DFT results

CaIn2I2Br2 (C2/m) by r2SCAN+rVV10 → mean atomic volume 37.1 Å^3/atom
Na6W6O19(SeO3)2 (C2) by r2SCAN → mean atomic volume 13.2 Å^3/atom; vs experiment: volume 13.12 Å³/atom (298 K, diffraction)
V3Ga4 (P4/nmm) by r2SCAN → mean atomic volume 14.9 Å^3/atom
BaCu2S3 (Immm) by r2SCAN → mean atomic volume 20.2 Å^3/atom
V2CoIr9 (P4/mmm) by r2SCAN → mean atomic volume 13.8 Å^3/atom
Rh2TaSi (Cmcm) by r2SCAN → mean atomic volume 14.4 Å^3/atom
Nb4GaC2N (P-6m2) by r2SCAN → mean atomic volume 12.9 Å^3/atom
KGeClF2 (P21/m) by r2SCAN → mean atomic volume 22.3 Å^3/atom
Cs2NiVS4 (C2/c) by r2SCAN+rVV10 → mean atomic volume 27.9 Å^3/atom
Ba2SmInS5 (Cmc21) by r2SCAN+rVV10 → mean atomic volume 26.9 Å^3/atom
NaBiMgCl6 (P-31c) by r2SCAN+rVV10 → mean atomic volume 25.6 Å^3/atom
TlZnInI4 (P21/m) by r2SCAN+rVV10 → mean atomic volume 38.2 Å^3/atom
AgMgSe2 (P4/mmm) by r2SCAN → mean atomic volume 20.5 Å^3/atom
Li2YReN4 (C2) by r2SCAN → mean atomic volume 14.1 Å^3/atom
Fe2Sb (I4/mmm) by r2SCAN → mean atomic volume 16.4 Å^3/atom
NiPt6In (P4/mmm) by r2SCAN → mean atomic volume 15.3 Å^3/atom
ZrTa2Ru3 (P4/mmm) by r2SCAN → mean atomic volume 16.4 Å^3/atom
Sr2Ir2Zn3Ga (Cm) by r2SCAN → mean atomic volume 21.3 Å^3/atom
Zr4SiC2S (P-6m2) by r2SCAN → mean atomic volume 15.9 Å^3/atom
LaMg4Ag (P-62m) by r2SCAN → mean atomic volume 24.4 Å^3/atom
KInAs2O7 (P-1) by r2SCAN → mean atomic volume 15.2 Å^3/atom
Mn6Ga2N (P4/mmm) by r2SCAN → mean atomic volume 13.6 Å^3/atom
5H-CaAlSi (P-6m2) by r2SCAN → mean atomic volume 22.2 Å^3/atom
PrCoIn5 (P4/mmm) by r2SCAN → mean atomic volume 22.9 Å^3/atom